How well do first-principles methods describe Cs2Ru(NO)Cl5·2H2O (P21/c)?

### Volume
| source | value | notes |
|---|---|---|
| r²SCAN | 20.65 Å³/atom | calculated |
| lab | 20.13 Å³/atom | diffraction |